Simulation summary

| crystal | space group | system | functional | remark | result | lab value |
|---|---|---|---|---|---|---|
| Cs2NiF6 | Fm-3m | (110) surface, 6.2 Å film | PBEsol | - | surface energy 0.2 J/m² | - |
| Sn$_{3}$ZrSr$_{4}$O$_{12}$ | P4/m | - | LDA | doubtful: it includes the strain energy of another functional's geometry | energy of formation -2.9 eV per atom | - |
| ordered Sr$_{0.25}$Ca$_{0.75}$O | R$\bar{3}$m | - | SevenNet-l3i5 (machine-learned potential) | - | energy of formation -2.9 eV per atom | - |
| ordered Ti$_{0.5}$Hf$_{0.5}$O$_{2}$ | Pmma | neutral vacant hafnium site, calculated in a cell of 24 atoms | PBE | - | mean outward shift of the defect site's first shell of neighbours -0.072 Å; largest shift of a host atom 1.513 Å | - |
| CrTiS$_{2}$ | P$\bar{3}$m1 | (10$\bar{1}$0) facet, d$_{slab}$ = 5.9 Å | PBE | - | surface energy 0.6 J/m² | - |
| Ni$_{2}$Fe$_{3}$ | C2/m | (0 0 1) facet, d$_{slab}$ = 16.5 Å | WC | doubtful: it includes the strain energy of another functional's geometry | surface energy 2.9 J/m² | - |
| ordered Hf$_{0.5}$Ti$_{0.5}$SiC$_{2}$ | P3m1 | - | MACE-MPA-0+D3(BJ) (machine-learned potential) | - | energy of formation 0.0 eV per atom | - |
| Na3Ag3O2I2 | P-4m2 | neutral Ag vacancy (10-fold site), 30-atom cell, from the pure elements | SevenNet-l3i5 (machine-learned potential) | - | defect formation energy -0.1 eV | - |
| ordered In$_{0.2}$Sc$_{0.4}$Al$_{0.4}$N | C2/m | - | optB88-vdW | - | calculated band gap 1.2 eV | - |
| ordered Si$_{0.75}$Ge$_{0.25}$C | P$\bar{4}$3m | - | PET-OMAD-S (machine-learned potential) | - | energy of mixing from SiC and GeC in the F-43m structure 11.17 meV/atom | - |
| TiGe$_{2}$O$_{6}$ | C2 | (0 0 1) facet, d$_{slab}$ = 17.3 Å | LDA | - | ionization potential 8.5 eV | - |
| TiSi$_{3}$O$_{8}$ | C2/m | neutral hydrogen interstitial, calculated in a cell of 36 atoms | PBE | - | largest shift of a host atom 0.178 Å | - |
| YNaS$_{2}$ | R$\bar{3}$m | - | revPBE | - | calculated band gap 2.4 eV | YNaS2 (R-3m): optical gap 4.01 eV (at room temperature, from photoluminescence excitation spectra, on an Eu-doped single crystal) |
| InCuTe$_{2}$ | P3m1 | - | PET-MAD-S 1.6 (machine-learned potential) | - | lowest optical phonon at the zone centre (negative if imaginary) 31.46 cm⁻¹ | - |
| TaYO$_{4}$ | I$\bar{4}$m2 | - | HSE06@PBE | - | calculated band gap 4.4 eV | TaYO4 (phase not stated): optical gap 5.2 eV (luminescence excitation spectrum) |
| SnCu$_{3}$ | P6$_{3}$/mmc | (0001) facet, d$_{slab}$ = 6.4 Å | PBEsol | - | work function 4.7 eV | - |
| hexagonal close-packed Pd | - | (0001) facet, d$_{slab}$ = 9.1 Å | LDA | - | density of states within about 0.2 eV of the Fermi level 2.258 states/eV per atom | - |
| NbZr$_{2}$SiN$_{2}$ | Cm | - | PBEsol | - | mean distance from Si to its 5 nearest neighbours 2.561 Å | - |
| ordered In$_{0.5}$Ga$_{0.5}$Se | P6$_{3}$mc | two-dimensional (2D) nanosheet, 4L | LDA | doubtful | ionization potential 5.1 eV | - |
| BiNaS$_{2}$ | R$\bar{3}$m | neutral sulfur-on-bismuth antisite, calculated in a cell of 28 atoms | r2SCAN | - | net spin moment of the cell 1 μB; largest spin moment on one atom 0.299 μB | - |
| Cd2ZnSeSTe | Pmm2 | - | PBE | - | calculated widest gap near the Fermi level 0.440 eV; calculated gap between filled and empty levels 0.440 eV | - |
| wurtzite GaP | P6$_{3}$mc | (11$\bar{2}$0) facet, d$_{slab}$ = 15.3 Å | RPBE+D3 | - | calculated band gap 1.5 eV | GaP (wurtzite, P63mc): band gap 2.13 eV (nanostructure, 4 K) |
| ordered Sc$_{0.5}$In$_{0.25}$Al$_{0.25}$N | P3m1 | neutral vacant aluminum site, calculated in a cell of 32 atoms | PBEsol | - | mean outward shift of the defect site's first shell of neighbours 0.264 Å; largest shift of a host atom 0.346 Å | - |
| InGaS3 | Cm | (010) surface, 7.7 Å film | PBE+D3 | - | calculated smallest direct gap 1.873 eV | bulk InGaS3 (P61): band gap 2.73 eV (imaging spectroscopic ellipsometry) |
| Sn$_{3}$SSe$_{5}$ | - | bismuth replacing selenium (site 4 of 5) in a sheet, 1 of 15 replaced | r2SCAN | doubtful | work function 5.5 eV | - |
| ordered LiTa$_{0.5}$Nb$_{0.5}$O$_{3}$ | R3 | manganese replacing lithium (site 1 of 2), 1 of 8 replaced | PBE | - | lattice constant a 5.220 Å; lattice constant c 13.97 Å; mean distance from the doped site to its 6 nearest neighbours 2.207 Å; change in volume per atom 1.268 % | - |
| VNiTe$_{4}$ | P2$_{1}$/m | (0 1 0) facet, d$_{slab}$ = 5.4 Å | PBEsol | - | density of states within about 0.2 eV of the Fermi level 0.420 states/eV per atom | - |
| Au | Fm$\bar{3}$m | (0 0 1) facet, d$_{slab}$ = 22.4 Å | PBEsol | - | mean distance to the nearest neighbour 2.876 Å; distance between the film's outermost nuclei 20.37 Å; shortest distance between two atoms 2.862 Å | - |
| Cu$_{2}$NiCo$_{2}$ | Immm | (0 0 1) facet, d$_{slab}$ = 18.6 Å | r2SCAN | - | density of states within about 0.2 eV of the Fermi level 0.820 states/eV per atom; spin polarisation near the Fermi level -61.37 %; largest spin moment on one atom 2.048 μB | - |
| ordered HgS$_{0.5}$Se$_{0.5}$ | P3m1 | (11$\bar{2}$0) facet, d$_{slab}$ = 8.5 Å | PBEsol | - | ionization potential 5.5 eV | - |
| Ir$_{2}$LaAs$_{2}$ | P4/nmm | - | PW91 | - | density of states within about 0.2 eV of the Fermi level 0.578 states/eV per atom | - |
| rocksalt ScN | Fm$\bar{3}$m | (1 1 0) facet, d$_{slab}$ = 9.6 Å | PBEsol | doubtful: it includes the strain energy of another functional's geometry | surface energy 2.8 J/m² | - |